Simulation summary

Compound	Space group	System	Method	Result	measured
CNTi2	Pmmn	+1.6% strain along the [010] axis, no transverse cell relaxation	SCAN	DOS within ~0.2 eV of EF 0.284 states/eV per atom	-
rutile-type O2W	-	-	PET-OMAD-S (machine-learned potential)	mean atomic volume 11.0 Å^3/atom	O2W (P21/c): volume 11.09 Å³/atom (diffraction)
AlBSb2	R3m	(0001) plane strained biaxially by +0.75%	DFT-PBEsol	DOS within ~0.2 eV of EF 0.059 states/eV per atom; elastic strain energy 0.996 meV per atom; mean biaxial stress (tension positive) 0.963 GPa	-
ordered Ge0.5Si2.5N4	Pm	-	AM05	computed min. direct gap 4.009 eV	-